Computed values

According to DFT-PBEsol, the (110) facet of Ba2P (space group Fd-3m) (film 11.6 angstroms in thickness) has a surface formation energy of 0.5 J/m².
At the vdW-DF3-opt1 level, a neutral Ca-site vacancy in CaGeN (space group P4/nmm) (24-atom supercell) shows a density of states within about 0.4 eV of the Fermi energy of 0.183 states/eV per atom.
At the hybrid DFT (HSE06) level, the (10-11) facet of Au4Zn (space group R-3m) (film 5.0 angstroms in thickness) shows a work function φ of 4.7 eV.
At the DFT (r2SCAN) level, a neutral Ge-site vacancy (site 4 of 6) in Sn3Ge7Si2 (space group C2) (36-atom supercell) shows a density of states within about 0.4 eV of the Fermi energy of 0.163 states/eV per atom.
At the PBEsol+DMFT level, a neutral Mn-on-La antisite in LaMnGe (space group P4/nmm) (24-atom cell) shows a largest long-lived d-shell local moment in the paramagnetic state of 3.521 μB and a maximum equal-time d-shell moment of 3.688 μB.
At the HISS level, the (100) facet of NaSr3Sb2H (space group Immm) (film 9.4 angstroms in thickness) shows an electron affinity χ of 2.2 eV.
According to DFT (r2SCAN), a neutral Ga-site vacancy in Ag2GaGeTe4 (space group I-4) (32-atom supercell) has a mean outward relaxation of the nearest neighbours around the defect of -0.174 Å and a largest atomic shift in the host crystal of 0.358 Å.
At the DFT-PBEsol level, Sc on the Y site in Y2Co3ZnGe4 (space group C222) (1 out of 6) shows a density of states within about 0.4 eV of the Fermi energy of 0.705 states/eV per atom, a spin polarization around the Fermi energy of -9.55 %, a cell spin magnetic moment of 1.54 μB and a largest local spin magnetic moment μ_spin of 0.588 μB.
In experiments on BaTiO3 (R3m), the volume is 12.84 Å³/atom (diffraction). At the hybrid DFT (HSE06) level, rhombohedral BaTiO3 (space group R3m) shows an atomic volume of 13 A^3/atom.
At the r2SCAN+SOC level, the (10-11) surface of WB2 (space group R-3m) (12.3 Å film) shows a work function φ of 4.6 eV.
At the r2SCAN+rVV10+SOC level, BaCaS2 (space group P63/mmc) shows a calculated E_g^dir of 2.962 eV.
At the DFT (r2SCAN) level, a neutral In-site vacancy in CaIn2Bi (space group P4/mmm) (32-atom supercell) shows a density of states within about 0.4 eV of the Fermi energy of 0.424 states/eV per atom.
According to r2SCAN+D3(BJ), a neutral Se-on-Sn antisite in HfSn2Se6 (space group P-3m1) (36-atom supercell) has a mean outward relaxation of the nearest neighbours around the defect of -0.020 Å and a largest atomic shift in the host crystal of 0.022 Å.
According to HSE12, the (100) facet of Ag4Cu (space group P4/nmm) (film 4.3 angstroms in thickness) (remark: doubtful: the cell's symmetry or starting geometry may have kept it from a lower structure) has a work function φ of 4.1 eV.
According to r2SCAN+D3(BJ), Zr3NbTe8 (space group R-3m) has a length of lattice vector a of 7.776 Å, a lattice parameter c of 21.03 Å, a mass per unit volume of 6.275 g/cm^3, an average nearest-neighbor distance of 2.857 Å and a mean interlayer d-spacing of 7.011 Å.
According to hybrid DFT (HSE06), the (10-11) facet of La6NbO12 (space group R-3) (film 13.2 angstroms in thickness) has a work function φ of 5.7 eV.
According to DFT (LDA), the (001) facet of Ni3Ge4 (space group C2/m) (film 9.3 angstroms in thickness) has a work function φ of 4.4 eV.
According to PBEsol+DMFT, LaRhAl5 (space group P4/mmm) has a largest long-lived d-shell local moment in the paramagnetic state of 0.000 μB and a maximum equal-time d-shell moment of 1.107 μB.
At the DFT (r2SCAN) level, Sr2PdAg (space group Fm-3m) shows a density of states within about 0.2 eV of the Fermi energy of 0.503 states/eV per atom and a Fermi velocity averaged over the Fermi surface of 6.431 10⁵ m/s.
According to hybrid DFT (HSE06), a neutral Ge-site vacancy in MoGeO4 (space group I41md) (24-atom host supercell, chemical potentials taken from the elemental phases) (remark: doubtful: it includes the strain energy of another functional's geometry) has a formation energy E_f of 3.0 eV.
At the r2SCAN+rVV10 level, a neutral Ga-site vacancy (site 1 of 5) in Ga7AlP8 (space group Pm) (32-atom host supercell, chemical potentials taken from the elemental phases) (remark: doubtful: it includes the strain energy of another functional's geometry) shows a formation energy E_f of 4.8 eV.
At the hybrid DFT (HSE06) level, Te on the Sb site in In4AlP3Sb2 (space group I-4m2) (1 out of 6) shows a calculated E_gap (HOMO-LUMO) of 0.000 eV.
According to hybrid DFT (HSE06), the (10-10) surface of MgCd2S3 (space group P-3m1) (6.5 Å film) has an average nearest-neighbor distance of 2.435 Å, a slab thickness between the outermost nuclei of 5.218 Å and a closest atom–atom distance of 2.431 Å.
According to r2SCAN+D4, the (101) facet of scheelite-type LiBiF4 (film 14.3 angstroms in thickness) has a surface formation energy of 0.7 J/m².